First-principles data

* NaAgS in Cmcm, orthorhombic: PET-OMAD-S (machine-learned potential) compression modulus 26 GPa
* cubic perovskite SnPbO3: GGA-PBEsol calculated Eg (direct) 2.467 eV [lab value: SnPbO3 (Fd-3m): band gap 2.8 eV (powder, UV-vis diffuse reflectance)]
* NiPS3 in C2/m, +1% uniaxial strain along [100], other dimensions held: PBE+D3(BJ) mean distance to the closest neighbouring atom 2.116 Å, minimum distance from S to its nearest neighbors 2.041 Å, first-shell S bond distance (max.) 2.047 Å
* ZrSSe, isolated sheet, in the SnSSe lattice: r²SCAN+rVV10 (remark: doubtful) ionisation energy 6.37 eV